Computed values

According to HSE, ZnSe [I4/m] (remark: doubtful: it includes the strain energy of another functional's geometry) has a ΔE<sub>f</sub> of -0.75 eV atom⁻¹. Measurements on ZnSe (F-43m) find a formation enthalpy of -164 kJ/mol (experimental value from handbooks).

At the PET-OMat-S (machine-learned potential) level, SnAu2InSb2 [P-4m2] shows a ΔE<sub>f</sub> of -0.10 eV atom⁻¹.

According to SevenNet-l3i5 (machine-learned potential), CdZnIn<sub>4</sub>O<sub>8</sub> [R3m] has a ΔE<sub>f</sub> of -1.46 eV atom⁻¹.

At the r2SCAN+D3(BJ)-ATM level, Mg<sub>2</sub>Zn<sub>3</sub>O<sub>5</sub> [Imm2] (remark: doubtful: it includes the strain energy of another functional's geometry) shows a ΔE<sub>f</sub> of -2.13 eV atom⁻¹.

At the LDA level, Cu2ZrP2 [P-3m1] shows a ΔE<sub>f</sub> of -0.75 eV atom⁻¹.

According to PET-OMat-S (machine-learned potential), Sn<sub>5</sub>SiC<sub>2</sub> [R3m] has a ΔE<sub>f</sub> of 0.60 eV atom⁻¹.

According to SCAN, Ta<sub>2</sub>SiGe<sub>3</sub> [Cm] (remark: doubtful: it includes the strain energy of another functional's geometry) has a ΔE<sub>f</sub> of -0.23 eV atom⁻¹.

According to optB88-vdW, AuGaSSe [Cm] (remark: doubtful: it includes the strain energy of another functional's geometry) has a ΔE<sub>f</sub> of -0.24 eV atom⁻¹.

At the PBEsol+D3(BJ) level, Cu<sub>2</sub>ZnSiSTe<sub>3</sub> [Cm] (remark: doubtful: it includes the strain energy of another functional's geometry) shows a ΔE<sub>f</sub> of -0.16 eV atom⁻¹.

According to r²SCAN, Cu<sub>2</sub>ZnSnSe<sub>2</sub>S<sub>2</sub> [Pmn2<sub>1</sub>] has a ΔE<sub>f</sub> of -0.52 eV atom⁻¹.

At the r²SCAN level, ScIrGa<sub>5</sub> [P4/mmm] shows a ΔE<sub>f</sub> of -0.56 eV atom⁻¹.

According to optPBE-vdW, SnSe [I4/m] has a ΔE<sub>f</sub> of -0.37 eV atom⁻¹. In the lab, SnSe (Pnma) shows a formation enthalpy of -21.5 kcal/mol, or -0.466 eV/atom (298 K).

At the MACE-MPA-0 (machine-learned potential) level, Pb<sub>4</sub>S<sub>2</sub>SeTe [R3m] shows a ΔE<sub>f</sub> of -0.51 eV atom⁻¹.

At the GGA-PBEsol level, CaAl4O7 [C2/c] shows a ΔE<sub>f</sub> of -3.08 eV atom⁻¹. Experiment gives it a formation enthalpy of -4007 kJ/mol (298 K, alkali borate solution calorimetry at 1063 K).

According to r²SCAN, AuNi<sub>7</sub> [Fm-3m] has a ΔE<sub>f</sub> of 0.10 eV atom⁻¹.

At the r²SCAN level, CsBeBrCl<sub>2</sub> [Cc] shows a ΔE<sub>f</sub> of -1.88 eV atom⁻¹.

At the r2SCAN+rVV10 level, BaCaZnCd [F-43m] shows a ΔE<sub>f</sub> of -0.22 eV atom⁻¹.

At the LDA level, MoBr3 [R-3c] (remark: not the ground state; doubtful: a missing or small moment may come from starting with too little spin, or none) shows a ΔE<sub>f</sub> of -0.72 eV atom⁻¹. In the lab, MoBr3 (phase not stated) shows a formation enthalpy of -284 kJ/mol (298 K).

At the r²SCAN level, Sr<sub>2</sub>RuGaN [P4/mmm] shows a ΔE<sub>f</sub> of -0.44 eV atom⁻¹.

According to GGA-PBEsol, K<sub>2</sub>GaAlO<sub>4</sub> [P2/m] has a ΔE<sub>f</sub> of -2.09 eV atom⁻¹.

At the LDA level, MgIn₂SeSTe₂ [P1, triclinic] (remark: doubtful: it includes the strain energy of another functional's geometry) shows a ΔE<sub>f</sub> of -0.59 eV atom⁻¹.

According to LDA, Zr<sub>2</sub>PdCu<sub>3</sub>In<sub>2</sub> [P-4m2] (remark: doubtful: it includes the strain energy of another functional's geometry) has a ΔE<sub>f</sub> of -0.41 eV atom⁻¹.

According to HSE, Nb<sub>3</sub>Zn [Pm-3n] has a ΔE<sub>f</sub> of 0.00 eV atom⁻¹.

At the LDA level, Ba<sub>3</sub>Mg<sub>2</sub>Cu<sub>2</sub>P<sub>4</sub> [P-3m1] (remark: doubtful: it includes the strain energy of another functional's geometry) shows a ΔE<sub>f</sub> of -0.85 eV atom⁻¹.

At the LDA level, HfTiO [P3m1] shows a ΔE<sub>f</sub> of -2.00 eV atom⁻¹.

According to LDA, SnPbSi2O8 [P2/m] has a ΔE<sub>f</sub> of -2.17 eV atom⁻¹.

According to LDA, BaN<sub>6</sub> [Fddd] has a ΔE<sub>f</sub> of -0.46 eV atom⁻¹. Measurements on BaN6 (P21/m) find a formation enthalpy of -22.3 kJ/mol, or -0.033 eV/atom (298.15 K).

According to mBEEF, CsAlMo2O8 [P-3m1] has a ΔE<sub>f</sub> of -2.57 eV atom⁻¹.

According to HSE, BaAlSnH [P3m1] has a ΔE<sub>f</sub> of -0.59 eV atom⁻¹.

At the LDA level, La3ZnN3 [P4/mmm] (remark: doubtful: it includes the strain energy of another functional's geometry) shows a ΔE<sub>f</sub> of -1.29 eV atom⁻¹.

According to PET-MAD-S 1.6 (machine-learned potential), PdAs2 [Pnnm] has a ΔE<sub>f</sub> of -0.32 eV atom⁻¹.

At the mBEEF level, CaSrBa₂C₄O₁₂ [Pm] shows a ΔE<sub>f</sub> of -2.54 eV atom⁻¹.